Calculated properties

PET-OMAD-S (machine-learned potential) run on tantalum niobium nitride (TaNbN2) (P-6, no. 174) finished: shear modulus (Hill average) = 166.2 GPa, Young's modulus (Hill average) = 416.2 GPa, elastic constant C11 = 463.8 GPa, elastic constant C12 = 205.4 GPa, elastic constant C13 = 148.7 GPa, elastic constant C33 = 590.7 GPa
PET-OMat-S (machine-learned potential) run on Mg (R-3m) finished: shear modulus (Hill average) = 17.63 GPa, Young's modulus (Hill average) = 44.16 GPa, elastic constant C11 = 55.25 GPa, elastic constant C12 = 19.06 GPa, elastic constant C13 = 15.62 GPa, elastic constant C33 = 56.56 GPa [expt.: Mg (P63/mmc): shear modulus = 17 GPa (298 K, annealed), Young's modulus = 44.7 GPa]
PET-OMat-S (machine-learned potential) run on CdVO2Se (P4/mmm, no. 123) finished: shear modulus (Hill average) = 48.30 GPa, Young's modulus (Hill average) = 124.7 GPa, elastic constant C11 = 291.5 GPa, elastic constant C12 = 131.9 GPa, elastic constant C13 = 20.88 GPa, elastic constant C33 = 111.6 GPa
DFT-PBEsol run on gallium aluminum arsenide (Ga5AlAs6) (P3m1, no. 156) finished: shear modulus (Hill average) = 41.51 GPa, Young's modulus (Hill average) = 104.3 GPa, elastic constant C11 = 134.3 GPa, elastic constant C12 = 44.42 GPa, elastic constant C13 = 35.71 GPa
PET-MAD-S 1.6 (machine-learned potential) run on Ba2Na2CS (P-6m2, no. 187) finished: shear modulus (Hill average) = 13.81 GPa, Young's modulus (Hill average) = 36.54 GPa, elastic constant C11 = 59.36 GPa, elastic constant C12 = 46.52 GPa, elastic constant C13 = 13.50 GPa, elastic constant C33 = 53.62 GPa
MACE-MPA-0 (machine-learned potential) run on AgLiTaNbO6 (R3, no. 146) finished: shear modulus (Hill average) = 49.62 GPa, Young's modulus (Hill average) = 128.1 GPa, elastic constant C11 = 180.6 GPa, elastic constant C12 = 61.88 GPa, elastic constant C13 = 63.16 GPa, elastic constant C33 = 179.5 GPa
PET-OMat-S (machine-learned potential) run on TaNb3As2Sb2 (Pmm2, no. 25) finished: shear modulus (Hill average) = 70.23 GPa, Young's modulus (Hill average) = 181.1 GPa, Poisson's ratio (Hill average) = 0.289, longitudinal speed of sound in a polycrystal = 5.136 km/s, transverse speed of sound in a polycrystal = 2.797 km/s, elastic Debye temperature = 343.8 K
PET-OMat-S (machine-learned potential) run on titanium bismuth iron oxide (TiBiFe2O6) (R3, no. 146) finished: shear modulus (Hill average) = 36.63 GPa, Young's modulus (Hill average) = 101.0 GPa, elastic constant C11 = 238.9 GPa, elastic constant C12 = 130.9 GPa, elastic constant C13 = 94.66 GPa, elastic constant C33 = 165.8 GPa
DFT-PBEsol run on SiGe (P3m1, no. 156) finished: shear modulus (Hill average) = 53.71 GPa, Young's modulus (Hill average) = 132.1 GPa, elastic constant C11 = 161.1 GPa, elastic constant C12 = 51.05 GPa, elastic constant C13 = 29.85 GPa
PET-OMAD-S (machine-learned potential) run on Zr5SiN8 (F-43m) finished: shear modulus (Hill average) = 102.8 GPa, Young's modulus (Hill average) = 266.9 GPa, elastic constant C11 = 339.0 GPa, elastic constant C12 = 160.4 GPa, elastic constant C44 = 113.0 GPa, Poisson's ratio (Hill average) = 0.298
MACE-MPA-0 (machine-learned potential) run on Ru-Pt compound Ru3Pt (Pm-3m, no. 221) finished: shear modulus (Hill average) = 188.6 GPa, Young's modulus (Hill average) = 473.4 GPa, elastic constant C11 = 500.9 GPa, elastic constant C12 = 232.7 GPa, elastic constant C44 = 237.0 GPa, Poisson's ratio (Hill average) = 0.255
SevenNet-l3i5 (machine-learned potential) run on Pd4GeSi3 (Pm, no. 6) finished: shear modulus (Hill average) = 32.36 GPa, Young's modulus (Hill average) = 90.39 GPa, Poisson's ratio (Hill average) = 0.397, longitudinal speed of sound in a polycrystal = 4.925 km/s, transverse speed of sound in a polycrystal = 2.039 km/s, elastic Debye temperature = 275.3 K
DFT-PBEsol run on WTi3O8 (P2/m) finished: shear modulus (Hill average) = 103.1 GPa, Young's modulus (Hill average) = 270.1 GPa
DFT (r2SCAN) run on cubic Mg2Si finished: shear modulus (Hill average) = 51.76 GPa, Young's modulus (Hill average) = 120.2 GPa, elastic constant C11 = 129.5 GPa, elastic constant C12 = 23.86 GPa, elastic constant C44 = 51.05 GPa [expt.: shear modulus = 47.6 GPa (Voigt average from measured stiffnesses), Young's modulus = 110 GPa (resonant ultrasound), C11 = 121 GPa, C12 = 22 GPa, C44 = 46.4 GPa (300 K)]
MACE-MPA-0 (machine-learned potential) run on hafnium titanium sulfide (HfTiS4) (Cmmm, no. 65) finished: shear modulus (Hill average) = 28.84 GPa, Young's modulus (Hill average) = 77.57 GPa, Poisson's ratio (Hill average) = 0.345, longitudinal speed of sound in a polycrystal = 5.118 km/s, transverse speed of sound in a polycrystal = 2.490 km/s, elastic Debye temperature = 301.4 K
SevenNet-l3i5 (machine-learned potential) run on cadmium chromium telluride (CdCr2Te4) (Fd-3m, no. 227) finished: shear modulus (Hill average) = 13.32 GPa, Young's modulus (Hill average) = 36.84 GPa, elastic constant C11 = 65.08 GPa, elastic constant C12 = 46.05 GPa, elastic constant C44 = 16.69 GPa
PET-OMat-S (machine-learned potential) run on Ga2AlBi3 (P63mc) finished: shear modulus (Hill average) = 19.45 GPa, Young's modulus (Hill average) = 49.48 GPa, elastic constant C11 = 63.34 GPa, elastic constant C12 = 25.11 GPa, elastic constant C13 = 18.43 GPa, elastic constant C33 = 74.90 GPa
PET-OMAD-S (machine-learned potential) run on sulvanite-type Cu3TaS4 (P-43m, no. 215), at the lattice parameters of Cu3TaSe4 finished: shear modulus (Hill average) = 21.38 GPa, Young's modulus (Hill average) = 51.29 GPa, elastic constant C11 = 71.24 GPa, elastic constant C12 = 7.06 GPa, elastic constant C44 = 16.20 GPa, Poisson's ratio (Hill average) = 0.200
PET-OMat-S+D3(BJ) (machine-learned potential) run on Zn2SeTe (P3m1, no. 156) finished: shear modulus (Hill average) = 22.02 GPa, Young's modulus (Hill average) = 58.11 GPa, elastic constant C11 = 84.90 GPa, elastic constant C12 = 42.42 GPa, elastic constant C13 = 30.41 GPa, elastic constant C33 = 106.6 GPa
DFT-PBE run on zinc-blende ScN finished: shear modulus (Hill average) = 45.07 GPa, Young's modulus (Hill average) = 122.2 GPa, energy relative to the rocksalt structure = 303.2 meV/atom, Poisson's ratio (Hill average) = 0.355, longitudinal speed of sound in a polycrystal = 7.753 km/s
SevenNet-0 (machine-learned potential) run on IrPtSi2 (Pmn21) finished: shear modulus (Hill average) = 33.87 GPa, Young's modulus (Hill average) = 95.07 GPa, Poisson's ratio (Hill average) = 0.403, longitudinal speed of sound in a polycrystal = 4.127 km/s, transverse speed of sound in a polycrystal = 1.661 km/s, elastic Debye temperature = 227.1 K
SevenNet-l3i5 (machine-learned potential) run on Cu-Co-Ni compound Cu2Co3Ni3 (P4mm, no. 99) finished: shear modulus (Hill average) = 80.84 GPa, Young's modulus (Hill average) = 215.1 GPa, elastic constant C11 = 269.8 GPa, elastic constant C12 = 190.8 GPa, elastic constant C13 = 180.2 GPa, elastic constant C33 = 263.9 GPa
PET-OMat-S (machine-learned potential) run on strontium cadmium iron oxide (Sr3CdFe2O6) (C2/m, no. 12) finished: shear modulus (Hill average) = 46.89 GPa, Young's modulus (Hill average) = 119.2 GPa, Poisson's ratio (Hill average) = 0.271, longitudinal speed of sound in a polycrystal = 5.254 km/s, transverse speed of sound in a polycrystal = 2.943 km/s, elastic Debye temperature = 396.3 K
SevenNet-l3i5+D3(BJ) (machine-learned potential) run on HgZnSeTe (R3m, no. 160) finished: shear modulus (Hill average) = 13.71 GPa, Young's modulus (Hill average) = 37.56 GPa, elastic constant C11 = 71.35 GPa, elastic constant C12 = 39.30 GPa, elastic constant C13 = 32.50 GPa, elastic constant C33 = 81.38 GPa
DFT-PBEsol run on PbMgSSe (P4/mmm, no. 123) finished: shear modulus (Hill average) = 34.73 GPa, Young's modulus (Hill average) = 87.48 GPa, elastic constant C11 = 110.0 GPa, elastic constant C12 = 57.53 GPa, elastic constant C13 = 18.71 GPa, elastic constant C33 = 136.0 GPa
PET-OMat-S (machine-learned potential) run on Nb-Ru-Al compound Nb3Ru2Al3 (Pmm2, no. 25) finished: shear modulus (Hill average) = 63.93 GPa, Young's modulus (Hill average) = 170.6 GPa, Poisson's ratio (Hill average) = 0.334, longitudinal speed of sound in a polycrystal = 5.916 km/s, transverse speed of sound in a polycrystal = 2.951 km/s, elastic Debye temperature = 392.1 K
PET-OMat-S (machine-learned potential) run on Ti-Mo-Co compound TiMoCo4 (F-43m, no. 216) finished: shear modulus (Hill average) = 107.1 GPa, Young's modulus (Hill average) = 271.9 GPa, elastic constant C11 = 313.9 GPa, elastic constant C12 = 137.2 GPa, elastic constant C44 = 121.9 GPa, Poisson's ratio (Hill average) = 0.269
MACE-MPA-0+D3(BJ) (machine-learned potential) run on Hg3Zn3STe5 (P3m1) finished: shear modulus (Hill average) = 12.85 GPa, Young's modulus (Hill average) = 35.24 GPa, elastic constant C11 = 61.15 GPa, elastic constant C12 = 42.21 GPa, elastic constant C13 = 29.98 GPa, elastic constant C33 = 84.06 GPa
PET-MAD-S 1.6 (machine-learned potential) run on Y-Ir-Cu-Zn compound Y4IrCuZn2 (R-3m, no. 166) finished: shear modulus (Hill average) = 35.31 GPa, Young's modulus (Hill average) = 91.40 GPa, elastic constant C11 = 122.4 GPa, elastic constant C12 = 51.39 GPa, elastic constant C13 = 47.48 GPa, elastic constant C33 = 128.8 GPa
PET-OMAD-S (machine-learned potential) run on Nb-Mo compound NbMo3 (P2/m, no. 10) finished: shear modulus (Hill average) = 80.32 GPa, Young's modulus (Hill average) = 216.2 GPa, Poisson's ratio (Hill average) = 0.346, longitudinal speed of sound in a polycrystal = 5.838 km/s, transverse speed of sound in a polycrystal = 2.834 km/s, elastic Debye temperature = 377.8 K
EAM (force field) run on Co-Pt-Ni compound CoPtNi2 (C2/m, no. 12) finished: shear modulus (Hill average) = 64.36 GPa, Young's modulus (Hill average) = 174.4 GPa, Poisson's ratio (Hill average) = 0.355, longitudinal speed of sound in a polycrystal = 4.640 km/s, transverse speed of sound in a polycrystal = 2.203 km/s, elastic Debye temperature = 325.7 K
GFN1-xTB (tight binding) run on graphite (C) (P63/mmc) finished: shear modulus (Hill average) = 109.8 GPa, Young's modulus (Hill average) = 273.9 GPa, elastic constant C11 = 1167 GPa, elastic constant C12 = 336.5 GPa, elastic constant C13 = 2.32 GPa, elastic constant C33 = 23.65 GPa [expt.: shear modulus = 9.7 GPa (graphite, polycrystal, 298 K, isotropic graphite, extrapolated to zero porosity), Young's modulus = 1000 GPa (graphite, single crystal, whisker, tensile modulus along whisker axis), C11 = 1060 GPa (graphite, 298 K, highly ordered pyrolytic graphite, in air), C12 = 180 GPa (graphite (hexagonal), single crystal), C13 = 15 GPa (graphite, velocity of sound), C33 = 36 GPa (graphite)]